Q: What does DFT (r2SCAN) give for TiCr$_2$AlC$_2$ (chromium titanium aluminum carbide) (space group P6$_3$/mmc)?
A: The bulk elastic modulus is 156 GPa.

In experiments on NaCrSe2 (R-3m) at ambient pressure, the volume is 20.50 Å³/atom (300 K, diffraction).
Task: estimate the DFT (r2SCAN) result for NaCrSe$_2$ (space group P$\bar{3}$m1) (at a pressure of 1.5 GPa).
Answer: V/N 20.3 Å^3/atom

Task: estimate the PET-OMAD-S (machine-learned potential) result for Cu$_5$Zn$_4$Sn (space group P4/mmm).
Answer: formation enthalpy -0.04 eV atom⁻¹

Task: estimate the PET-MAD-S 1.6 (machine-learned potential) result for Ir$_4$AgGa$_3$ (space group P4/mmm).
Answer: elastic constant C$_{44}$ 81.58 GPa, Poisson's ratio (Hill) 0.344, polycrystalline P-wave velocity 4.383 km/s, v$_t$ (polycrystal) 2.138 km/s and θ$_D$^el 294.9 K

Task: estimate the DFT (PBEsol) result for Ir$_3$Co$_4$ (space group Imm2) (remark: not the ground state).
Answer: calculated E$_g$ 0.00 eV

Q: What does PET-OMat-S (machine-learned potential) give for Ca$_2$Pb (dicalcium plumbide) (space group Pnma)?
A: The V/N is 32.9 Å^3/atom.

In experiments on Na3SbSe4 (I-43m) at ambient pressure, the volume is 26.38 Å³/atom (diffraction).
Q: What does DFT (PBEsol) give for cubic sodium selenoantimonate (at a pressure of 3 GPa)?
A: The V/N is 22.8 Å^3/atom.

Task: estimate the optB88-vdW result for ZrNbSe3Te (space group Pm).
Answer: DOS within ~0.4 eV of E$_F$ 0.526 states/eV per atom

Task: estimate the DFT (PBEsol) result for MgPd5Ga2 (space group I4/mmm).
Answer: minimum optical phonon frequency ω$_{min}$ at the Γ point (imaginary modes negative) 102.4 cm⁻¹

Task: estimate the DFT (PBEsol) result for Ni$_2$Al (space group I4/mmm).
Answer: V/N 11.2 Å^3/atom

Task: estimate the hybrid DFT (HSE06) result for hexagonal GeSb4Te7 (space group P-3m1).
Answer: calculated direct gap E$_g$,dir 0.555 eV

Task: estimate the SG4 result for Yb$_2$O$_2$S (ytterbium oxysulfide) (space group P$\bar{3}$m1) (at a pressure of 3 GPa) (remark: 4f levels left out).
Answer: hole conductivity effective mass (directional harmonic mean) 0.875 mₑ

Task: estimate the MACE-MPA-0+D3(BJ) (machine-learned potential) result for Ca3Mg2Li2P4 (space group P-3m1).
Answer: G$_{Hill}$ 43.93 GPa, Young's modulus E in the Hill approximation 106.5 GPa, elastic constant C$_{11}$ 128.5 GPa, elastic constant C$_{12}$ 40.04 GPa, elastic constant C$_{13}$ 32.39 GPa and elastic constant C$_{33}$ 94.34 GPa

Q: What does rev-vdW-DF2 give for GaAs$_5$ (space group Cc) (at a pressure of 6 GPa)?
A: The reflectivity at 589 nm is 73.33 %, the real part of the complex refractive index at 589 nm is 3.021, the extinction coefficient κ (λ = 589 nm) is 5.398, the real part of the complex refractive index at 193 nm is 0.923 and the extinction coefficient κ (λ = 193 nm) is 2.316.

Q: What does DFT (r2SCAN) give for Ru$_2$CuAl$_3$ (space group P4/mmm)?
A: The calculated density is 7.269 g/cc, the mean NN distance is 2.546 Å, the length of lattice vector a is 3.037 Å, the lattice parameter c is 8.586 Å and the mean bond length between the Ru site and its 8 nearest neighbours is 2.565 Å.

Task: estimate the SCAN result for AgCuF3 (space group Pm-3m).
Answer: V/N 12.1 Å^3/atom